{"compound": "barium indium oxide (BaIn2O4)", "space_group": "Fd-3m", "system": "at 6 GPa", "method": "HSE", "calculated electronic band gap [eV]": 3.28, "measured": "BaIn2O4 (monoclinic, P21/c) at ambient pressure: band gap = 2.8 eV (powder, diffuse reflectance)"}